DFT results

compound & symmetry & system & observed & method & remark & result \\
\hline
LaMn2 & Fd-3m & - & - & DFT (r2SCAN) & not the ground state & C44 32.33 GPa; highest spin magnetic moment among all atomic sites 3.730 μB; ν$_{VRH}$ 0.228; v$_L$ (polycrystal) 3.413 km/s; transverse sound velocity v$_t$ of the polycrystalline aggregate 2.026 km/s; Debye temperature from elastic wave velocities 240.7 K \\
Bi$_2$MgEu & I4/mmm, tetragonal & - & - & v2-sregTM & - & highest spin magnetic moment among all atomic sites 6.516 μB \\
Pd4CuIn5 & P3m1 & - & - & PET-OMat-S (machine-learned potential) & - & volume per atom 19 Å³/atom \\
In$_2$Au$_3$Ag$_3$ & C2, monoclinic & under biaxial strain of +1% in the (001) plane & - & DFT (PBEsol) & - & computed band-gap energy 0.0 eV \\
ZrHfSi$_2$C$_4$ & P3m1, trigonal & ε$_{biax}$ = +4.5% in the (0001) plane, all other strains zero & - & ωB97X & - & computed band-gap energy 6.3 eV \\
NiPtCo$_5$Fe$_7$ & P4mm, tetragonal & P = 10 GPa & - & DFT (r2SCAN) & - & computed band-gap energy 0.0 eV \\
WHfO$_5$ & C2/m, monoclinic & under uniaxial strain of -0.5% in the [001] direction & - & DFT (PBEsol) & doubtful & hole eff. mass (directional harmonic avg.) 2.252 m_0 \\
In$_5$GaAs$_3$Sb$_3$ & Pmm2, orthorhombic & under uniaxial strain of +3.6% in the [100] direction & - & hybrid DFT (HSE06) & - & computed direct band gap 0.250 eV \\
C2H6S2 & P212121 & - & - & DFT (PBEsol) & - & computed band-gap energy 3.9 eV \\
4H-Ge & P6$_3$/mmc, hexagonal & - & Ge (Fd-3m): volume 22.63 Å³/atom (diffraction) & optB88-vdW & - & volume per atom 24 Å³/atom \\
PbSnGe$_2$ & Pmc2$_1$, orthorhombic & - & - & PBEsol+D3(BJ) & - & formation enthalpy 0.2 eV/atom \\
IrCo4Ni3 & P3m1 & - & - & r²SCAN+rVV10 & - & volume per atom 11 Å³/atom \\
SnGe & C2/m, monoclinic & under biaxial strain of -3.6% in the (010) plane & - & DFT (PBEsol) & - & DOS near E$_F$ (about ±0.2 eV) 0.385 states/eV per atom; strain energy 33.24 meV atom⁻¹; half-trace of the in-plane stress tensor (compression negative) -7.190 GPa \\
Zn$_5$MgS$_4$Se$_2$ & P3m1, trigonal & P = 1 GPa & - & hybrid DFT (HSE06) & - & electron band mass 0.19 m_0 \\
C40 TiSi2 & P6222 & - & TiSi2 (Fddd): volume 14.14 Å³/atom (diffraction) & r²SCAN+SOC & - & volume per atom 14 Å³/atom \\
WGaInO$_6$ & P-31c, trigonal & - & - & B3PW91 & - & computed band-gap energy 4.4 eV \\
LiClF$_6$ & R-3, rhombohedral & - & - & DFT (r2SCAN) & - & hole eff. mass (directional harmonic avg.) 4.639 m_0; median energy of optical excitations 6.656 eV \\
ZnPd$_2$Li & Fm-3m, cubic & - & - & MACE-MPA-0 (machine-learned potential) & - & volume per atom 14 Å³/atom \\
Sn$_3$MoS$_2$Se$_6$ & P3m1, trigonal & - & - & rev-vdW-DF2 & - & computed band-gap energy 0.0 eV \\
CsIBr & C2/m, monoclinic & ordering with C2/m symmetry, 100% of pairs unlike & - & HISS & doubtful: it includes the strain energy of another functional's geometry & energy relative to the Cm ordering with 100% unlike pairs -19.40 meV atom⁻¹ \\
Ga$_3$CuPd$_4$Ce$_2$ & P-4m2, tetragonal & - & - & DFT (PBEsol) & - & magnetic moment 0.1 μB/atom \\
CuSeO$_3$ & P2$_1$/m, monoclinic & - & CuSeO3 (P21/c): ordered moment 0.73 μB (for Cu, the larger of two copper sites' moments, at 1.5 K, by neutron diffraction, on a powder and a single crystal) & hybrid DFT (HSE06) & - & highest spin magnetic moment among all atomic sites 0.737 μB \\
BiAg$_2$SbO$_4$ & C2, monoclinic & same cell size and shape as K$_2$BiSbO$_4$ & - & hybrid DFT (HSE06) & - & computed direct band gap 2.248 eV \\
YGa & Cmcm & -1% uniaxial strain along [100] & - & HSE12s & - & computed band-gap energy 0.0 eV \\